Computed values

hexagonal Li3P in P63/mmc, No. 194 / PET-OMAD-S (machine-learned potential) / bulk modulus K 40 GPa [experiment: bulk modulus = 30 GPa (hexagonal Na3As-type, powder, 300 K, XRD pressure-volume data)]
LiTaF6 in R-3, No. 148 / DFT (PBEsol) / bulk modulus K 5 GPa
layered LiCoO2 in R-3m, No. 166 / PET-OMAD-S (machine-learned potential) / bulk modulus K 155 GPa [experiment: bulk modulus = 149 GPa (powder, high-pressure X-ray diffraction)]
MoPt in Pmma / DFT (PBEsol) / bulk modulus K 307 GPa
B1 ZrN, external pressure of 5 GPa / DFT (PBEsol) / bulk modulus K 292 GPa [experiment: ZrN (Fm-3m) at ambient pressure: bulk modulus = 248 GPa]
Ca6AsP2I3 in C2/m / DFT (PBEsol) / bulk modulus K 36 GPa
BaCd2Sb2 in P-3m1 / DFT (PBEsol) / bulk modulus K 41 GPa
TiNbC2 in P4/mmm / PET-OMAD-S (machine-learned potential) / bulk modulus K 256 GPa
AgBiTe2 in R-3m, No. 166 / DFT (PBEsol) / bulk modulus K 59 GPa
Tc in Fm-3m / DFT (PBEsol) / bulk modulus K 325 GPa [experiment: Tc (hcp, P63/mmc): bulk modulus = 281 GPa (polycrystal, 298 K)]
hexagonal HfB2, external pressure of 2.5 GPa / DFT (PBEsol) / bulk modulus K 274 GPa [experiment: HfB2 (P6/mmm): bulk modulus = 282 GPa (powder, radial X-ray diffraction under pressure)]
MgAuSn in P63mc / SevenNet-0 (machine-learned potential) / bulk modulus K 55 GPa
rock-salt ScN in Fm-3m, No. 225, external pressure of 6 GPa / DFT (PBEsol) / bulk modulus K 238 GPa [experiment: ScN (Fm-3m): bulk modulus = 221 GPa (powder, synchrotron XRD in a diamond anvil cell to 53.9 GPa)]
α-Li2O / DFT (PBEsol) / bulk modulus K 84 GPa [experiment: bulk modulus = 82 GPa (300 K, from elastic constants by inelastic neutron scattering)]
InBN2 in P-4m2, No. 115, biaxial ε∥ = -0.5%, (001) plane / DFT (PBEsol) / bulk modulus K 226 GPa
tetragonal PtS / DFT (PBEsol) / bulk modulus K 150 GPa